Calculated properties

## tetragonal HfNbMo₄ (space group P4mm, #99)
DFT (r2SCAN) results
average volume per atom: 16.8 Å³ per atom

## tetragonal Lu₂InH₂ (space group I4/mmm, #139)
DFT (r2SCAN) results
theoretical bandgap energy: 0.00 eV

## cubic MgPdSn (space group F4̄3m, #216)
DFT (r2SCAN) results
minimum plasma energy over polarizations: 7.57 eV
α_sol (flat surface): 20 %
−ε′/ε″ (633 nm): 4.43
R at 633 nm: 89 %
daylight transmittance at a film thickness of 10 nm: 68 %

## orthorhombic NaSnCl₃ (space group Pna2₁, #33)
r²SCAN+rVV10 results
magnetization M: 0.00 Bohr magnetons per atom

## orthorhombic ScTeCl (space group Pmmn, #59)
hybrid DFT (HSE06) results
theoretical bandgap energy: 1.09 eV

## rhombohedral Cs₂ScGaI₆ (space group R3̄, #148)
r²SCAN+rVV10 results
mass density: 4.45 g/cm3
decomposition energy ΔEd (compound minus competing phases): 55 meV atom⁻¹
energy of cohesion: 3.12 eV atom⁻¹

## tetragonal RbCo₂P₂ (space group I4/mmm, #139)
DFT (r2SCAN) results
magnetization M: 0.00 Bohr magnetons per atom

## orthorhombic NaTh₂As₃ (space group Immm, #71)
r²SCAN+rVV10 results
magnetization M: 0.00 Bohr magnetons per atom

## hexagonal Zn₄Ga₄Mo₃O₁₆ (space group P6₃mc, #186)
r²SCAN with independent particles and HSE06's gap, where absorption reaches 1 per μm results
photon energy at which the absorption coefficient reaches 1 μm⁻¹: 3.04 eV

## orthorhombic ScReB₄ (space group Cmmm, #65)
DFT (r2SCAN) results
average volume per atom: 9.6 Å³ per atom

## monoclinic ScTh₂Te₄ (space group C2/m, #12)
the learned potential PET-MAD, at its own relaxed structure and not DFT's results
equilibrium volume predicted by a machine-learned interatomic potential: 33.72 Å³ per atom
ML-potential energy of formation for structures optimised with the same potential: -1.372 eV atom⁻¹
MLIP energy above competing phases (MLIP-relaxed structures): 50 meV atom⁻¹

## trigonal Tl₄V₂O₇ (space group P3̄m1, #164)
r²SCAN, averaged at 300 K results
avg. mh*: 0.70 m_e

## orthorhombic BaIn₂Br₄ (space group Pmmn, #59)
r²SCAN+rVV10, averaged at 300 K results
avg. mh*: 0.47 m_e

## TiNi3P2 (space group Pmn21)
DFT-PBEsol results
formation energy: -0.86 eV atom⁻¹

## triclinic LaBiTa₂O₈ (space group P1, #1)
hybrid DFT (HSE06) results
theoretical bandgap energy: 4.24 eV

## rhombohedral ordered Mg₀.₅Zn₀.₅O (space group R3̄m, #166)
DFT (r2SCAN) results
electron density-of-states effective mass: 0.30 m_e
lightest principal electron mass: 0.30 m_e
effective electron mass mn* in the direction of largest mass: 0.31 m_e
energy separation to the next conduction band at the CBM: 4.03 eV
hole density-of-states effective mass: 4.05 m_e
hole effective mass in the lightest direction: 2.01 m_e

## cubic CsSrI₃ (space group Pm3̄m, #221)
DFT (r2SCAN) results
average volume per atom: 53.1 Å³ per atom

## hexagonal Mg₆AuGa₂ (space group P6̄2c, #190)
r²SCAN, for the best-conducting or the mean polarisation results
lowest plasmon energy ħω_p (highest-conductivity or averaged polarization): 12.21 eV

## rhombohedral GaAl(BO₃)₂ (space group R3̄, #148)
DFT (r2SCAN) results
mass density: 4.32 g/cm3
decomposition energy ΔEd (compound minus competing phases): -1 meV atom⁻¹
energy of cohesion: 6.24 eV atom⁻¹

## cubic ordered PdIn₀.₇₅Ga₀.₂₅ (space group Im3̄m, #229)
DFT-PBEsol results
average volume per atom: 16.5 Å³ per atom

## tetragonal SrAlSi₃ (space group I4mm, #107), wavelength: 300, thickness: 10
DFT-PBEsol results
minimum plasma energy over polarizations: 1.75 eV
median-to-maximum ratio of the plasma frequencies along the three principal axes: 1
R at 300 nm: 72 %
−ε′/ε″ (300 nm): 1.18
lightness in CIE L*a*b* colour space: 81
a*: -1

## orthorhombic LaBiS₂Cl₂ (space group Pmn2₁, #31)
hybrid DFT (HSE06) results
theoretical minimum direct energy gap: 2.58 eV

## hexagonal TmHgPb (space group P6̄2m, #189)
DFT (r2SCAN) results
mass density: 12.40 g/cm3
density of states at the Fermi energy: 0.574 per eV per atom

## ScCo2Si2 (space group I4/mmm)
r²SCAN, from the optical spectrum results
ωp,intra: 4.13 eV

## Al9BAsN9 (space group P3m1)
r²SCAN+rVV10 with independent particles and HSE06's gap, where absorption reaches 1 per μm results
remark: 2.61 eV above the gap
photon energy at which the absorption coefficient reaches 1 μm⁻¹: 3.99 eV

## Zr3Mo3As2P (space group P-62m)
DFT-PBE results
smallest unscreened plasma frequency for any polarisation direction: 1.81 eV
largest principal value of the plasma frequency tensor: 3.06 eV
rms Fermi velocity: 2.93 10⁵ m/s
electron mean free path–resistivity product λρ_0: 29.2 10⁻¹⁶ Ω m²
ρλ figure of merit along the optimum axis: 17.2 10⁻¹⁶ Ω m²
ρλ along the worst axis: 44.9 10⁻¹⁶ Ω m²

## LiGaGe-type LiZnSb
r²SCAN+rVV10 results
mass density: 5.38 g/cm3
decomposition energy ΔEd (compound minus competing phases): -52 meV atom⁻¹
energy of cohesion: 2.47 eV atom⁻¹
experimental value: density 5.222 g/cm³ (GaGeLi type)

## NaSbS2 (space group Cc)
r²SCAN+rVV10 results
average volume per atom: 24.5 Å³ per atom
experimental value: NaSbS2 (P-1): volume 23.95 Å³/atom (diffraction)

## cubic ZrCu₄Ag (space group F4̄3m, #216)
DFT (r2SCAN) results
average volume per atom: 13.9 Å³ per atom

## CaGeN2 (space group I-42d)
G₀W₀@r²SCAN results
smallest vertical quasi-particle gap at the G₀W₀ level with an r²SCAN reference: 4.33 eV
minimum direct gap minus fundamental gap from G0W0 on top of r2SCAN: 0.00 eV

## RbCuZrTe3 (space group Cmc21)
hybrid DFT (HSE06) results
formation energy: -0.97 eV atom⁻¹

## rock salt CsF (space group Fm3̄m, #225)
r²SCAN+rVV10 results
lowest optical phonon frequency: 136 1/cm
Reststrahlen band width (Re ε < 0) within 30–330 cm⁻¹: 111 1/cm